First-principles data

* magnesium zinc oxide (Mg2ZnO3) (P-3m1): AM05+U lowest q = 0 optical phonon frequency ν_opt (minus sign if imaginary) 143.7 cm⁻¹, relative permittivity εr (electronic contribution, averaged over directions) 3.572, directionally averaged long-wavelength refractive index 1.890, ne − no -0.019
* potassium cobalt fluoride (KCo3F7) (C2/c): PBE+U highest spin moment of any atom 2.810 Bohr magnetons
* orthorhombic InS (Pnnm), started as P21/c: DFT (PBEsol) transverse sound velocity vt of the polycrystalline aggregate 1.975 km/s, Debye characteristic temperature from elastic data 229.3 K
* cubic CdF2: PBE+D3 lowest q = 0 optical phonon frequency ν_opt (minus sign if imaginary) 208.6 cm⁻¹, relative permittivity εr (electronic contribution, averaged over directions) 2.813, directionally averaged long-wavelength refractive index 1.677, ne − no 0.000; vs experiment: electronic permittivity = 2.4, refractive index = 1.576 (fluorite, single crystal, at 589 nm)
* hafnium tin selenide (HfSnSe4), two-dimensional (2D) nanosheet, biaxial in-plane strain ε = +1%: PW91 electron work function 6.00 eV
* ordered Sn0.5Ge0.5Se, two-dimensional (2D) nanosheet, +3.2% in-plane uniaxial strain perpendicular to the shortest lattice vector: DFT (PBEsol) (remark: doubtful: the k-points may have missed a band edge, or a crossing of bands) ionization potential 4.23 eV
* tantalum vanadium sulfide (TaVS5) (I4mm): DFT (PBE) average volume per atom 31.8 A^3/atom
* InAlO3 (Pm-3m), on the lattice of YAlO3: DFT (PBE) average DOS within approximately ±0.2 eV of the Fermi level 0.227 states/eV per atom